Computed values

RbLiZnO2(1 0 0) surface (I-4m2), 7.0 Å thick layer by LDA -> surface energy 1.03 J/m²
ZrPtPd2(0 0 1) surface (Cmcm), 4.6 Å thick layer by SOGGA -> work function 4.86 eV
TaVAl6 (P4/mmm) by PET-OMAD-S (machine-learned potential) -> bulk modulus 127 GPa
copper molybdate-III, arsenic replacing oxygen (AsO) (next to 1 Mo), substitution level 1/16 by GGA-PBEsol (remark: not the ground state; doubtful: the cell isn't fully relaxed) -> density of states within about 0.4 eV of the Fermi level 0.270 states/eV per atom, spin polarisation near the Fermi level -6.72 %, net spin moment of the cell 0.365 μB, largest spin moment on one atom 0.074 μB
Cs4PtO4 (I4/m) by r2SCAN+D3(BJ) -> density of states within about 0.4 eV of the Fermi level 0.731 states/eV per atom
Y2RhNiAl(1 0 0) surface (Imm2), 8.2 Å thick layer by GGA-PBEsol -> density of states within about 0.2 eV of the Fermi level 0.864 states/eV per atom
Sr2ScPd7P3 (I-4m2), yttrium replacing strontium (YSr), substitution level 1/4 by HSE -> substitution energy -1.13 eV
Cu6Zn (R-3), mercury replacing zinc (HgZn), substitution level 1/4 by r²SCAN -> density of states within about 0.4 eV of the Fermi level 0.289 states/eV per atom
hexagonal lanthanum bromide(0001) surface (P6_3/m), 15.6 Å thick layer by HSE -> calculated smallest direct gap 4.638 eV; vs experiment: bulk LaBr3 (P63/m): band gap = 5.9 eV
half-Heusler ZrNiGe (F-43m) by MACE-MPA-0+D3(BJ) (machine-learned potential) -> volume 16.6 Å³ per atom
Ba3AsPS8 (P3m1) by LDA -> onset of strong absorption (10 per μm) 2.947 eV, reflectance at 589 nm 21.65 %, refractive index at 589 nm 2.736, extinction coefficient at 589 nm 0.102, refractive index at 193 nm 2.086, extinction coefficient at 193 nm 1.869
ScZnVO4 (Imma), neutral vanadium vacancy (Vac_V), simulation box of 28 atoms by r²SCAN -> mean outward shift of the defect site's first shell of neighbours 0.222 Å, largest shift of a host atom 0.347 Å